Simulation summary

CoFe2Cu3 (Pm) / mTASK / total magnetic moment per atom 1.29 μ_B/atom
FeGe2 (I4/mcm) / rVV10 / spin polarisation of the electronic states near the Fermi level -12.56 % / maximum spin magnetic moment on a single atom 1.280 μ_B [observed: ordered moment 1.2 μB (tetragonal Al2Cu type, for Fe)]